Ga2Te5 (space group No. 87) was studied in r2SCAN+D4 (remark: without LO-TO splitting), where its highest zone-center phonon frequency equals 236 cm-1.
Within DFT-PBE, Zr2SnTe6 (space group No. 164) is found to have a density of states within about 0.2 eV of the Fermi level of 0.349 states/eV per atom.
BaTiN2 (space group P-6m2) was studied in DFT-PBEsol (remark: doubtful: it relaxed to a cell whose proportions differ from the given one's by over 8%), where its formation energy equals 0.06 eV/atom.
Within SCAN, Pd5La (space group No. 191) ((0001) biaxial strain, ε = +1.5%) (remark: doubtful) is found to have an energy relative to the unstrained cell of 4.930 meV/atom.
Within DFT-PBE, Ni2NbTiSi4 (space group No. 10) is found to have a volume of 13.7 Å³/atom.
Within SevenNet-l3i5 (machine-learned potential), B2AlAs3 (space group No. 44) is found to have a volume of 16.1 Å³/atom.
SnAl4Cu4Pd (space group No. 8) was studied in DFT-PBEsol, where its lattice constant a equals 12.33 Å, its lattice constant b equals 4.157 Å, its lattice constant c equals 7.018 Å, its density equals 6.580 g/cm³, its mean distance to the nearest neighbour equals 2.482 Å and its β of the conventional cell equals 124.5 °.
ZrHfPb2O6 (space group No. 107) (5 GPa) was studied in DFT (r2SCAN), where its hole mass (harmonic mean over directions) equals 0.570 m_e.
Within DFT-PBE, NbSe2Br2 (space group No. 12) ((001) biaxial strain, ε = +2.4%) (remark: doubtful) is found to have a hole mass (harmonic mean over directions) of 1.520 m_e.
Nb2S5 (space group No. 139) (2 GPa) was studied in DFT (r2SCAN), where its lattice constant a equals 6.465 Å, its lattice constant c equals 11.05 Å, its density equals 2.489 g/cm³, its mean distance to the nearest neighbour equals 2.303 Å and its mean distance from the S site to its 2 nearest neighbours equals 2.324 Å.
Ca2Ge (space group No. 194) (2 GPa) was studied in PET-MAD-S 1.6 (machine-learned potential), where its volume equals 25.2 Å³/atom. In the lab, Ca2Ge (P63mc) at ambient pressure shows a volume of 31.39 Å³/atom (diffraction).
Within PET-OMat-S (machine-learned potential), Ba2ZrTe4 (space group I4/mmm) (-2.4% biaxial strain in the (001) plane, other dimensions held) is found to have an energy relative to the unstrained cell of 12.15 meV/atom and a mean in-plane stress, positive in tension of -2.198 GPa.